optB88-vdW predicts that Zr2MnCu (P4/mmm) (P4/mmm order with 33% unlike pairs) has a density of states within about 0.4 eV of the Fermi level of 0.914 states/eV per atom.
DFT-PBEsol predicts that Zr<sub>2</sub>PtNi<sub>3</sub>In<sub>2</sub> (P-4m2, no. 115) has a theoretical band gap of 0.00 eV.
DFT (LDA) gives SrAuIn3 (I4mm) (remark: doubtful: it includes the strain energy of another functional's geometry) a formation energy of -0.52 eV/atom.
PBEsol+DMFT predicts that CrPt6Mn (P4/mmm) has a largest lasting moment of a d shell in the paramagnet of 3.911 μB and a largest instantaneous moment of a d shell of 4.022 μB.
DFT-r2SCAN gives Cu<sub>2</sub>SO<sub>3</sub> (P2<sub>1</sub>/c, no. 14) a shortest distance from S to its first shell of neighbours of 1.520 Å and a longest distance from S to its first shell of neighbours of 1.537 Å.
DFT-HSE06 predicts that IrCoRhAl4 (Amm2) (-1% biaxial strain in the (001) plane) has a theoretical band gap of 0.00 eV.
PET-OMat-S (machine-learned potential) gives SrNiCu<sub>4</sub> (P-6m2, no. 187) a volume of 15.6 Å³/atom.
OFR2 gives CaCu<sub>2</sub>Ga (R-3m, no. 166) a volume of 18.5 Å³/atom.
rev-vdW-DF2 predicts that NbMo<sub>2</sub>Se<sub>2</sub>Te<sub>4</sub> (P3m1, no. 156) has a volume of 25.7 Å³/atom.
DFT-HSE06 gives BaCuGa<sub>3</sub> (I4mm, no. 107) a theoretical band gap of 0.00 eV.
PBEsol+DMFT gives Co<sub>3</sub>Pt<sub>2</sub>Al<sub>3</sub> (R-3m, no. 166) a largest lasting moment of a d shell in the paramagnet of 1.407 μB, a largest instantaneous moment of a d shell of 1.753 μB and a mass enhancement of the quasiparticles of 4.548.
DFT-PBEsol gives Fe<sub>3</sub>Ni (Pm-3n, no. 223) a magnetic moment of 2.11 μB/atom.
Experiment gives unstrained Fe3Se4 (C2/m) a volume of 17.70 Å³/atom (diffraction). DFT-PBEsol gives Fe3Se4 (C2/m) (-1% uniaxial strain along [100]) a volume of 15.1 Å³/atom.
LAK predicts that Pt<sub>4</sub>S (P-42<sub>1</sub>c, no. 114) (remark: doubtful: the average over energy may be far from the value at the Fermi level itself, and can even change the other way) has a density of states within about 0.2 eV of the Fermi level of 0.461 states/eV per atom.
DFT-HSE06 predicts that LiLa<sub>2</sub>RuO<sub>6</sub> (C2/m, no. 12) ((001) biaxial strain, ε = -1.2%) has a lattice constant a of 9.516 Å, a lattice constant b of 5.416 Å, a lattice constant c of 5.612 Å, a density of 6.741 g/cm³, a mean distance to the nearest neighbour of 2.029 Å and a shortest distance from La to its first shell of neighbours of 2.370 Å.
MACE-MPA-0 (machine-learned potential) predicts that Sr2UP2O10 (C2/m) (remark: without LO-TO splitting) has a highest zone-center phonon of 1081 cm-1.
r2SCAN+D3(BJ) gives TiNb<sub>3</sub>S<sub>8</sub> (P-3m1, no. 164) ((0001) biaxial strain, ε = -3%) a density of states within about 0.4 eV of the Fermi level of 0.422 states/eV per atom, an energy relative to the unstrained cell of 24.54 meV/atom and a mean in-plane stress, positive in tension of -7.006 GPa.
DFT (LDA) predicts that Ba<sub>3</sub>SiO (Pm-3m, no. 221) has a shear modulus (Hill average) of 29.04 GPa, a Young's modulus (Hill average) of 72.63 GPa, an elastic constant C11 of 97.61 GPa, an elastic constant C12 of 23.99 GPa, an elastic constant C44 of 24.77 GPa and a Poisson's ratio (Hill average) of 0.251.
In the lab, TiCu2Al (Fm-3m) shows a volume of 13.66 Å³/atom (diffraction). DFT-r2SCAN predicts that L21 TiCu<sub>2</sub>Al has a volume of 13.4 Å³/atom.
DFT-PBEsol gives PtNiAl2 (Pm-3m) (remark: doubtful) an energy relative to the Fm-3m order of 16.99 meV/atom.
DFT-PBEsol gives CoPtSi (P4/nmm, no. 129) a density of states within about 0.2 eV of the Fermi level of 0.796 states/eV per atom, a shear modulus (Hill average) of 66.64 GPa, a Young's modulus (Hill average) of 183.2 GPa, an elastic constant C11 of 313.1 GPa, an elastic constant C12 of 187.7 GPa and an elastic constant C13 of 207.6 GPa.
WC gives BaAu<sub>3</sub>Ga (I4mm, no. 107) a formation energy of -0.52 eV/atom.
DFT-PBEsol gives SrCaZr<sub>3</sub>O<sub>8</sub> (Cm, no. 8) an electron effective mass of 1.12 m_e.
DFT-HSE06 gives MgCd<sub>3</sub>Zn<sub>2</sub>Se<sub>6</sub> (Cm, no. 8) ((001) biaxial strain, ε = -0.5%) a theoretical band gap of 1.97 eV.